First-principles data

PBE+U predicts that Gd2Eu3Al5 (Pmmn) has a volume of 27 Å³ per atom.

LDA predicts that Ca3SSe2 (P-6m2) (remark: doubtful: it includes the strain energy of another functional's geometry) has an energy of formation of -2.1 eV per atom.

rSCAN gives Pb2BiPS6 (C2/m) (remark: doubtful: the average over energy may be far from the value at the Fermi level itself, and can even change the other way) a density of states within about 0.2 eV of the Fermi level of 0.168 states/eV per atom.

Experimentally, CuGaS2 (I-42d) has a volume of 18.72 Å³/atom (diffraction). PBE predicts that CuGaS2 (copper gallium sulfide) (P3m1) has a volume of 19 Å³ per atom.

rev-vdW-DF2 predicts that PbSnCO (P3m1) (remark: without LO-TO splitting) has a top optical phonon of 562 cm⁻¹.

GW (G₀W₀@LDA) predicts that BaTiO2S (Pmm2) (-2.4% isotropic strain within the (010) plane) has a computed band gap of 3.2 eV.

PBE gives ordered Ge0.25Si0.75O2 (Cmmm) a longest distance from Si to its first shell of neighbours of 1.873 Å.

GLLB-SC gives Mg3F2Br4 (I4/mmm) a computed smallest direct gap of 6.779 eV.

PBE predicts that Hg2B2O5 (P-1) has a mean electron mass of 0.94 electron masses.

r2SCAN gives Zr4Al3C6 (P63/mmc) (ε_[11-20] = +1%, uniaxial) a mean transverse strain of -0.203 %.

PBEsol gives ordered Sn0.5Ge1.5SiN4 (Pm) a hole mass (harmonic mean over directions) of 1.399 m_e.

PET-OMat-S (machine-learned potential) predicts that TiGeSi4N8 (I-4) has an elastic constant C44 of 152.3 GPa, a Poisson's ratio (Hill average) of 0.279, a longitudinal speed of sound in a polycrystal of 9.781 km/s, a transverse speed of sound in a polycrystal of 5.412 km/s and an elastic Debye temperature of 817.8 K.

PET-OMat-S+D3(BJ) (machine-learned potential) predicts that a sheet of BP has a lowest optical phonon at the zone centre (negative if imaginary) of 293.2 cm⁻¹.

vdW-DF-cx gives Ba2LaRuO6 (C2/m) an energy of formation of -2.7 eV per atom.

LDA gives NbTi3Si2Ge2 (Pmmm) (+0.75% uniaxial strain along [001]) a volume of 15 Å³ per atom.

Experiment gives CuAlO2 (R-3m) a volume of 10.04 Å³/atom (diffraction). SevenNet-0 (machine-learned potential) predicts that CuAlO2 (copper aluminum oxide) (P3m1) has a volume of 11 Å³ per atom.

SCAN predicts that RuFe2Pd (P4/mmm) (remark: not the ground state; doubtful: it includes the strain energy of another functional's geometry) has an energy of formation of 0.0 eV per atom.

PBEsol gives AgTlSe2 (I-42d) an energy of formation of -0.1 eV per atom.

LDA gives PdTe2 (P-3m1) (at 6 GPa) a density of states within about 0.2 eV of the Fermi level of 0.466 states/eV per atom and a mean Fermi velocity of 7.019 10⁵ m/s.

PET-OMat-S (machine-learned potential) predicts that SnPb2Ge3 (I-4m2) has a shear modulus (Hill average) of 21.76 GPa, a Young's modulus (Hill average) of 55.33 GPa, an elastic constant C11 of 73.59 GPa, an elastic constant C12 of 16.92 GPa, an elastic constant C13 of 30.99 GPa and an elastic constant C33 of 58.05 GPa.

PW91 predicts that Ag2CoSn (Pmm2) has a volume of 18 Å³ per atom.

HSE06 predicts that ZrMoN2 (P4/mmm) (in the ZrHfN2 lattice) has a computed band gap of 0.0 eV.

PET-OMat-S (machine-learned potential) gives ordered Si0.6Ge0.4 (R-3m) (remark: doubtful: it includes the strain energy of another functional's geometry) an energy of formation of 0.5 eV per atom.

vdW-DF2 predicts that SrCuSb (P63/mmc) (+1% biaxial strain in the (0001) plane) has an energy relative to the unstrained cell of 1.994 meV/atom and a mean in-plane stress, positive in tension of 1.089 GPa.

PBE predicts that K4Cd2CS2 (P4/mmm) (at 1.5 GPa) has a lattice constant a of 4.899 Å, a lattice constant c of 9.809 Å, a density of 3.226 g/cm³, a mean distance to the nearest neighbour of 2.853 Å, a shortest distance from S to its first shell of neighbours of 3.053 Å and a longest distance from S to its first shell of neighbours of 3.057 Å.

PBE+U predicts that Ba3NiGaO6 (R-3c) has a largest spin moment on one atom of 1.490 μB.

PBE+D3(BJ) predicts that Bi2Sr2CaCu2O8 (Bi2212) (I4/mmm) (under 3 GPa pressure) has a density of states within about 0.4 eV of the Fermi level of 0.163 states/eV per atom.

SevenNet-0 (machine-learned potential) gives ZrSiC2 (P63mc) an elastic constant C44 of 55.32 GPa.

LDA predicts that a sheet of WNbTe4 has a density of states within about 0.2 eV of the Fermi level of 0.393 states/eV per atom.

LDA gives CuAlCl2Br2 (Cm) (+2% uniaxial strain along [010], other dimensions held) an energy relative to the unstrained cell of 2.364 meV/atom and a uniaxial stress, positive in tension of 1.689 GPa.

PBE+U predicts that EuSi4O9 (P-6c2) has a volume of 12 Å³ per atom.

PBEsol gives LiPdGa2 (Fm-3m) (under 5 GPa pressure) a density of states within about 0.2 eV of the Fermi level of 0.207 states/eV per atom and a mean Fermi velocity of 11.15 10⁵ m/s.